First-principles data

r²SCAN+rVV10 predicts that Mg3Cd (space group P63/mmc) has a volume of 21.2 Å³/atom.
rev-vdW-DF2 gives scheelite-type PbWO4 (space group I41/a) an energy of formation of -2.05 eV/atom. Experiment gives it a formation enthalpy of -1121 kJ/mol, or -1.936 eV/atom (tetragonal).
PET-OMat (a learned potential that was trained on PBE), at its own relaxed structure and not DFT's predicts that ZrSi2 (space group Cmcm) has a volume of 16.8 Å³/atom. In the lab, it shows a volume of 16.71 Å³/atom (diffraction).
r²SCAN0 gives alpha-SnS (space group Pnma) a lattice constant a of 11.413 Å, a lattice constant b of 3.931 Å and a lattice constant c of 4.560 Å. Measurements on SnS (Pnma) find a = 11.32, b = 4.05, c = 4.242 Å (diffraction, on the paper's own axes).